rhombohedral ZrTiV<sub>3</sub>Ni in R3m was studied in PET-OMat-S (machine-learned potential) (remark: without LO-TO splitting), where its highest zone-center phonon frequency equals 321 cm⁻¹.
Ge5C3 in P-43m was studied in PBEsol (remark: without LO-TO splitting), where its highest zone-center phonon frequency equals 611 cm⁻¹.
Within CHGNet 0.3.0 (machine-learned potential), tetragonal Bi<sub>2</sub>VAsO<sub>8</sub> in I-4 (remark: without LO-TO splitting) is found to have a highest zone-center phonon frequency of 730 cm⁻¹.
Within MACE-MPA-0 (machine-learned potential), rhombohedral MgMn<sub>2</sub>SiO<sub>6</sub> in R3 (remark: not the ground state; without LO-TO splitting) is found to have a highest zone-center phonon frequency of 634 cm⁻¹.
Within PBEsol, hexagonal CrAs<sub>2</sub> in P6<sub>3</sub>/mmc (remark: without LO-TO splitting) is found to have a highest zone-center phonon frequency of 405 cm⁻¹.
In experiments on NiO (Fm-3m), the highest zone-centre phonon is 399 cm⁻¹ (at room temperature, by infrared reflectivity, on a single crystal). Within rigid-ion Morse (force field), NiO in Fm-3m (+1.6% biaxial strain in the (001) plane) (remark: not the ground state; without LO-TO splitting) is found to have a highest zone-center phonon frequency of 396 cm⁻¹.
cubic ThRhP in F-43m was studied in PBEsol (remark: without LO-TO splitting), where its highest zone-center phonon frequency equals 211 cm⁻¹.
Within PET-OMat-S (machine-learned potential), orthorhombic Ta<sub>2</sub>Ir<sub>5</sub>Co in Amm2 (remark: without LO-TO splitting) is found to have a highest zone-center phonon frequency of 209 cm⁻¹.
tetragonal Hf<sub>3</sub>ScSb<sub>2</sub> in P-4m2 was studied in PET-OMat-S (machine-learned potential) (remark: without LO-TO splitting), where its highest zone-center phonon frequency equals 261 cm⁻¹.
Within PBEsol, trigonal Cd<sub>2</sub>ZnSb<sub>2</sub> in P3m1 (remark: without LO-TO splitting) is found to have a highest zone-center phonon frequency of 148 cm⁻¹.
Within PBEsol, Rh4AgCu in Amm2 (remark: without LO-TO splitting) is found to have a highest zone-center phonon frequency of 237 cm⁻¹.
trigonal Li<sub>2</sub>HfF<sub>6</sub> in P-31m (pressurized to 3 GPa) was studied in PBEsol (remark: without LO-TO splitting), where its highest zone-center phonon frequency equals 596 cm⁻¹.
Within PBEsol, orthorhombic HfZr<sub>2</sub>N in Cmmm (remark: without LO-TO splitting) is found to have a highest zone-center phonon frequency of 629 cm⁻¹.
Within rVV10, monoclinic Ti<sub>2</sub>Re<sub>2</sub>S<sub>7</sub>Te in Pm (remark: without LO-TO splitting) is found to have a highest zone-center phonon frequency of 406 cm⁻¹.
Within HISS, Li4PtO4 in I4/m (remark: doubtful: it relaxed to a cell whose proportions differ from the given one's by over 8%; without LO-TO splitting) is found to have a highest zone-center phonon frequency of 754 cm⁻¹.
HgGa4As4S in R3m was studied in PBEsol (remark: without LO-TO splitting), where its highest zone-center phonon frequency equals 347 cm⁻¹.
Within MACE-MPA-0 (machine-learned potential), cubic Sm<sub>3</sub>InO in Pm-3m (remark: without LO-TO splitting) is found to have a highest zone-center phonon frequency of 301 cm⁻¹.
SrNiH6 in R-3m was studied in PBEsol (remark: without LO-TO splitting), where its highest zone-center phonon frequency equals 1984 cm⁻¹.
Within HSE12s, tetragonal ZnCu<sub>2</sub>Ag in P4/mmm (remark: without LO-TO splitting) is found to have a highest zone-center phonon frequency of 191 cm⁻¹.
SrCuMnGe2 in I-4m2 was studied in MACE-MPA-0 (machine-learned potential) (remark: without LO-TO splitting), where its highest zone-center phonon frequency equals 202 cm⁻¹.
tetragonal Ta<sub>5</sub>Ni in P4/mmm was studied in PBEsol (remark: without LO-TO splitting), where its highest zone-center phonon frequency equals 185 cm⁻¹.
Within MACE-MPA-0 (machine-learned potential), cubic HfZrOsCo in F-43m (remark: without LO-TO splitting) is found to have a highest zone-center phonon frequency of 189 cm⁻¹.
rhombohedral SnPd<sub>3</sub>Te<sub>6</sub> in R3m was studied in MACE-MPA-0 (machine-learned potential) (remark: without LO-TO splitting), where its highest zone-center phonon frequency equals 153 cm⁻¹.
As measured, BNH2 (P43212) at ambient pressure has a highest zone-centre phonon of 3442 cm⁻¹ (105 K, ATR infrared spectroscopy). Within HSE06+D3(BJ), borazine (BNH<sub>2</sub>) (pressurized to 0.5 GPa) (remark: without LO-TO splitting) is found to have a highest zone-center phonon frequency of 3647 cm⁻¹.